Measurements on BaS (Fm-3m) find a bulk modulus of 55.1 GPa (high-pressure X-ray diffraction). Calculations on rock-salt BaS (space group Fm3̄m, No. 225) with r2SCAN+D4 yield an incompressibility of 46 GPa.